At the DFT-LDA level, SnTiSe$_{2}$Te$_{2}$ (C2/m, no. 12) shows a calculated band gap of 0.00 eV. According to r2SCAN meta-GGA, ZnAl2O4 spinel (Fd-3m) (-0.75% uniaxial strain along [111]) has a volume of 9.4 Å³ per atom. Experimentally, unstrained ZnAl2O4 (Fd-3m) has a volume of 9.46 Å³/atom (diffraction). At the r2SCAN meta-GGA level, the hafnium germanide Hf$_{2}$Ge (I4/mcm, no. 140) (+1% strain along [110], no Poisson relaxation) shows a density of states within about 0.2 eV of the Fermi level of 0.319 states/eV per atom, an energy relative to the unstrained cell of 1.520 meV/atom and a uniaxial stress, positive in tension of 2.530 GPa. At the r2SCAN meta-GGA level, the In-Mn-Sn compound InMnSn (P4/nmm, no. 129) shows a density of 7.200 g/cm³, a mean distance to the nearest neighbour of 2.870 Å, a lattice constant a of 4.519 Å, a lattice constant c of 6.516 Å and a mean distance from the In site to its 9 nearest neighbours of 3.047 Å.